DFT results

Calculations on tetragonal ordered Hf0.5Zr0.5O2 in P-4m2 with LDA+U yield a V/N of 10.7 Å3/atom.
With Tersoff (force field), we obtain for wurtzite gallium arsenide in P63mc ((0001) in-plane biaxial strain of +1.5%) (remark: without LO-TO splitting) a top zone-centre optical mode of 342 cm^-1. Experimentally, GaAs (P63mc) has a highest zone-centre phonon of 267 cm⁻¹ (nanostructure, Raman scattering at room temperature).
Calculations on hexagonal GaS (gallium(II) sulfide) in P-6m2 ((0001) in-plane biaxial strain of +3%) with CHGNet 0.3.0+D3(BJ) (machine-learned potential) yield an elastic strain energy of 11.79 meV atom⁻¹ and an average in-plane normal stress (+ tensile, − compressive) of 2.970 GPa.
With PBEsol, we obtain for monoclinic TiGeO4 in P21/c a lattice parameter along the a axis of 5.384 Å, a b lattice parameter of 4.494 Å, a lattice parameter c of 5.356 Å, a crystal density of 5.153 g cm⁻³, a mean distance to the closest neighbouring atom of 1.901 Å and a lattice angle β of the conventional cell of 113.4 deg.
With MACE-MPA-0 (machine-learned potential), we obtain for cubic ordered GeSe0.75S0.25 in Pm-3m a G_VRH of 33.61 GPa, an E_Hill of 85.68 GPa, an elastic stiffness constant C11 of 159.7 GPa, an elastic stiffness constant C12 of 15.16 GPa, an elastic stiffness constant C44 of 18.98 GPa and a Poisson's ratio (Voigt–Reuss–Hill average) of 0.275.
Calculations on tetragonal SrPbTi2O6 in P4/mmm with PBEsol (remark: doubtful) yield an electron effective mass m* of 0.61 mₑ.
With PBE, we obtain for L21 LuCu2In (under an applied pressure of 5 GPa) a near-Fermi-level density of states (DOS, window half-width ≈ 0.2 eV) of 0.334 states/eV per atom and a mean Fermi speed of 7.013 10⁵ m/s.
Calculations on orthorhombic Ba4Ti3O10 in Cmce with B3LYP yield a computed Eg of 3.64 eV.
Calculations on monoclinic ordered MoS0.25Se0.75Te in Pm ([010] axis strained uniaxially by -2.4%) with HSE06@PBE yield a computed Eg of 0.87 eV.
Calculations on La2Ir2Ga3Sb3 in Cm (-1% biaxial strain in the (001) plane) with PBE yield a lattice parameter along the a axis of 11.53 Å, a b lattice parameter of 4.598 Å, a lattice parameter c of 9.365 Å, a crystal density of 8.899 g cm⁻³, a mean distance to the closest neighbouring atom of 2.656 Å and a d_min(Ir–first shell) of 2.428 Å.
With PBE, we obtain for rhombohedral Co4Al3Si in R3 (+1.6% (0001) biaxial strain, out-of-plane dimension fixed) a computed Eg of 0.00 eV.
With PBE, we obtain for hexagonal LaAgO2 in P63/mmc a V/N of 19.7 Å3/atom.
Calculations on In3Al2As3Sb2 in R3m with r²SCAN yield an enthalpy of formation of -0.34 eV atom⁻¹.
With GFN1-xTB (tight binding), we obtain for monoclinic CoPtNi2Si4 in Pm ([100] axis strained uniaxially by -0.8%) (remark: doubtful: it relaxed to a cell whose proportions differ from the given one's by over 8%) an elastic strain energy of 0.332 meV atom⁻¹ and an axial stress under uniaxial loading (tensile positive) of -0.818 GPa.
Calculations on tetragonal BiSb (bismuth antimonide) in P4/mmm with PBEsol yield a V/N of 31.3 Å3/atom.
Calculations on tetragonal RuCoAl in I4mm with PET-OMat-S (machine-learned potential) yield a lowest optical-branch frequency at the BZ center (negative for an imaginary mode) of 201.3 cm^-1.
Calculations on rhombohedral GaAl6As5Sb2 in R3m ((0001) in-plane biaxial strain of -1.6%) with PBEsol yield a lattice parameter along the a axis of 4.048 Å, a lattice parameter c of 71.22 Å, a crystal density of 4.188 g cm⁻³, a mean distance to the closest neighbouring atom of 2.478 Å, a d_min(Al–first shell) of 2.457 Å and a maximum first-shell Al–neighbour separation r_max of 2.651 Å.
Calculations on orthorhombic WRe in Cmmm with PBEsol yield a near-Fermi-level density of states (DOS, window half-width ≈ 0.2 eV) of 0.831 states/eV per atom and a mean Fermi speed of 6.966 10⁵ m/s.
With PBEsol, we obtain for monoclinic LiNiO2 (lithium nickel oxide) in C2/m a lattice parameter along the a axis of 5.121 Å, a b lattice parameter of 2.776 Å, a lattice parameter c of 5.032 Å, a crystal density of 4.894 g cm⁻³, a mean distance to the closest neighbouring atom of 1.936 Å and a lattice angle β of the conventional cell of 112.1 deg. When LiNiO2 (layered, R-3m) is measured, the density is 4.8 g/cm³ (theoretical (crystallographic) density).
With PET-MAD-S 1.6 (machine-learned potential), we obtain for orthorhombic Au2SnTe3 in Imm2 a lowest optical-branch frequency at the BZ center (negative for an imaginary mode) of 18.69 cm^-1.
Calculations on HfSi2O6 in C222 (+2% uniaxial strain along [010], other dimensions held) with PBE yield an elastic strain energy of 2.934 meV atom⁻¹ and an axial stress under uniaxial loading (tensile positive) of 2.733 GPa.
Calculations on hexagonal TiMoSe2Te2 in P-6m2 (using the WMoSe2Te2 cell parameters) with LDA yield a near-Fermi-level density of states (DOS, window half-width ≈ 0.2 eV) of 0.503 states/eV per atom.
Calculations on B2 TiRu ((001) in-plane biaxial strain of -2.4%) with PET-OMAD-S (machine-learned potential) yield a V/N of 13.6 Å3/atom. When unstrained TiRu (Pm-3m) is measured, the volume is 14.47 Å³/atom (diffraction).
With MACE-MPA-0 (machine-learned potential), we obtain for rhombohedral CuAlCr2Se6 in R3 a G_VRH of 15.77 GPa, an E_Hill of 41.62 GPa, an elastic stiffness constant C11 of 87.15 GPa, an elastic stiffness constant C12 of 30.11 GPa, an elastic stiffness constant C13 of 21.44 GPa and an elastic stiffness constant C33 of 45.89 GPa.